Computed values

1. La2ZnHgHf2As6 (space group Pm): r2SCAN+D3(BJ)-ATM computed E_gap 0.00 eV
2. ScAl2F9 (space group P-3m1): GW (G₀W₀@HSE06) computed E_gap 12.63 eV
3. PdGaO2 (space group R-3m): HSE12 computed E_gap 0.00 eV
4. CoPdCu2In (space group P3m1): DFT-PBEsol (remark: not the ground state) computed E_gap 0.00 eV
5. Zn3SnS2Se2 (space group Cmmm): vdW-DF-cx computed E_gap 0.00 eV
6. ZnSiO3 (zinc metasilicate) (space group Ibam): evGW@r2SCAN computed E_gap 7.32 eV
7. RbKTl2Cl4 (space group P2/m): DFT-HSE06 computed E_gap 4.58 eV
8. ScTiZr6Cu4 (space group I4mm): AM05 computed E_gap 0.00 eV
9. Ti3Pd5 (space group P4/mmm), ε_biax = -1.6% in the (110) plane: HSE12s computed E_gap 0.00 eV
10. SrAg2GeS2Se2 (space group C2): DFT-HSE06 computed E_gap 1.11 eV
11. Rb2Li2ThO4 (space group C2/m), +2.25% biaxial strain in the (010) plane, other dimensions held: DFT-HSE06 computed E_gap 4.76 eV
12. LaCoAs (space group I41md), lattice parameters set to LaRhAs values: DFT-r2SCAN computed E_gap 0.00 eV
13. ordered In1.5Al0.5O3 (space group P-6m2), +1.6% axial strain along [11-20] at fixed cross-section: DFT-HSE06 computed E_gap 2.66 eV
14. LiCa2AlO4 (space group I-42m): r2SCAN+D3(BJ)-ATM computed E_gap 3.93 eV
15. Al5P2AsSb2 (space group R3m): GW (G₀W₀@HSE06) computed E_gap 1.09 eV
16. beta-AgMgSb (space group P4/nmm): DFT-HSE06 computed E_gap 0.00 eV; vs measured: AgMgSb (I-4c2): band gap 0.16 eV (estimate from experiment)
17. Na3H2F (space group I4/mmm): DFT-PBEsol computed E_gap 3.70 eV
18. orthorhombic tridymite (silicon dioxide) (space group C2221): TM computed E_gap 5.51 eV; vs measured: SiO2 (phase not stated): band gap 9.0 eV (indirect)
19. WMoSiGe3 (space group Cm), +0.5% uniaxial strain along [100]: DFT-HSE06 computed E_gap 0.00 eV
20. MgZnCdSeTe2 (space group C2): N12-SX computed E_gap 2.08 eV
21. NaLiNb2O6 (space group R3): DFT-HSE06 computed E_gap 5.60 eV
22. K2NiF4-type Rb2MgF4 (space group I4/mmm): TASK computed E_gap 10.26 eV
23. Zr4C2SbTe (space group P-6m2): rev-vdW-DF2 computed E_gap 0.00 eV
24. ordered Sn2.5Si1.5C (space group R3m): DFT-HSE06 computed E_gap 0.00 eV